Y5Mg24 (I-43m): calculated and measured properties

Formation energy. Experiment gives -217 kJ/mol, or -0.0777 eV per atom (formation enthalpy, by calorimetry) and -176.9 kJ/mol, or -0.06322 eV/atom (formation enthalpy, calorimetry). Calculations give -0.056 eV/atom with PBEsol and -0.061 eV/atom with r2SCAN.